Q: What does HSEsol give for Ga2TeSe in P3m1?
A: The theoretical minimum vertical band gap is 0.879 eV.
As measured, GaTe0.5Se0.5 (alloy, monoclinic, C2/m) has a band gap of 1.8 eV (nanostructure, photoluminescence).

Q: What does GGA-PBE give for anti-ThCr2Si2-type Ce2BiO2 in I4/mmm?
A: The ΔH_f is -2.6 eV/atom.

Q: What does r²SCAN give for orthorhombic PbSnBa₄O₈ in Cmmm, #65?
A: The electron effective mass m* is 0.48 m₀.

Q: What does HSE06@PBE give for ZnSiN2 in R-3m?
A: The theoretical minimum vertical band gap is 4.085 eV.

Task: estimate the PBEsol+D3 result for the (11-20) surface of GaAl4P5 in R3m (5.8 Å film).
Answer: EA 5.1 eV

Task: estimate the GGA-PBE result for a (1 1 0) slab of tetragonal AlRu₂Ti in P4/mmm, #123 (10.7 Å film).
Answer: vacuum work function 4.6 eV

Q: What does vdW-DF-cx give for the (100) surface of Ni2GeSi in Pmn21 (10.2 Å film)?
A: The vacuum work function is 4.8 eV.

Q: What does DFT-LDA give for a neutral La vacancy defect (Vac(La)) in cubic Laves phase Ru₂La (24-atom cell)?
A: The average outward displacement of the defect's nearest neighbors is -0.094 Å and the max. displacement of host atoms is 0.217 Å.

Q: What does GGA-PBEsol give for In on the Si site (In(Si)) (next to 3 C) in trigonal GeSi₃C₃Sn in P3m1, #156 (1 in 12)?
A: The lattice constant a is 3.389 Å, the lattice parameter c is 11.53 Å, the average distance from the impurity site to the 3 nearest atoms is 2.216 Å and the ΔV_atom/V_atom is 2.511 %.

Task: estimate the GGA-PBEsol result for tetragonal ordered Hf₀.₂₅Zr₀.₂₅Ti₀.₅N in I4/mmm, #139.
Answer: volume 11 Å3/atom

Q: What does HSE give for a (1 0 0) slab of tetragonal GeSc₂Te₄ in I4̄m2, #119 (5.8 Å film)?
A: The ionization energy is 5.2 eV.

Task: estimate the HSEsol result for a sheet of MnSbSe₃ (remark: not the ground state).
Answer: largest local magnetic moment (spin contribution) 3.843 Bohr magnetons

Q: What does PET-OMAD-S (machine-learned potential) give for a (0 1 0) slab of orthorhombic NiGe (5.2 Å film)?
A: The surface energy is 1.6 J m-2.

Q: What does PET-OMat-S (machine-learned potential) give for monoclinic ordered In₀.₄Ga₀.₄Al₀.₂P in Cm, #8?
A: The volume is 23 Å3/atom.

Q: What does r²SCAN give for tetragonal Sc₂AsPO₈ in I4̄m2, #119?
A: The volume is 11 Å3/atom.

Task: estimate the r²SCAN result for a neutral As vacancy defect (Vac(As)) (next to 3 Ga and 1 In) in monoclinic ordered In₀.₄Ga₀.₄Al₀.₂As in Cm, #8 (30-atom cell).
Answer: average outward displacement of the defect's nearest neighbors -0.190 Å and max. displacement of host atoms 0.982 Å

Q: What does GGA-PBE give for a neutral Ba vacancy defect (Vac(Ba)) (site 1 of 2) in orthorhombic RuMoSr₂Ba₂O₈ in Amm2, #38 (28-atom cell)?
A: The total spin magnetic moment of the cell is 2 Bohr magnetons and the largest local magnetic moment (spin contribution) is 0.655 Bohr magnetons.

Task: estimate the HSE result for a sheet of ZnSnS₂.
Answer: theoretical widest band gap in the vicinity of the Fermi level 2.419 eV and theoretical occupied-unoccupied gap 2.419 eV

Q: What does GGA-PBEsol give for a (1 1 0) slab of tetragonal WGeSi in I4mm, #107 (11.6 Å film) (remark: doubtful: it includes the strain energy of another functional's geometry)?
A: The surface energy is 2.3 J m-2.

Task: estimate the GGA-PBE result for W on the Fe site (W(Fe)) in tetragonal FeLi₂Te₂ in P4̄m2, #115 (16.7% W) (remark: not the ground state).
Answer: electronic density of states near the Fermi level (within about 0.4 eV) 0.546 states/eV per atom, spin polarisation of the electronic states near the Fermi level -93.38 %, total spin magnetic moment of the cell 16 Bohr magnetons and largest local magnetic moment (spin contribution) 3.079 Bohr magnetons

Task: estimate the SevenNet-0 (machine-learned potential) result for Bi substituting for Te in HgZnSeTe in R3m (1 in 7).
Answer: substitution energy 0.7 eV

Q: What does DFT-LDA give for the (11-20) surface of InAl2N2As in P3m1 (7.0 Å film)?
A: The ionization energy is 4.8 eV.

Task: estimate the PBE0@PBE result for neutral antisite Se on the Te sublattice (Se(Te)) in trigonal ordered GaTe₀.₂₅Se₀.₇₅ in P3m1, #156 (32-atom cell).
Answer: theoretical widest band gap in the vicinity of the Fermi level 1.813 eV and theoretical occupied-unoccupied gap 1.813 eV

Task: estimate the GGA-PBEsol result for a (1 0 0) slab of monoclinic Ag₃Ni₂ in C2/m, #12 (7.6 Å film) (remark: doubtful).
Answer: electronic density of states near the Fermi level (within about 0.2 eV) 0.901 states/eV per atom and spin polarisation of the electronic states near the Fermi level -29.76 %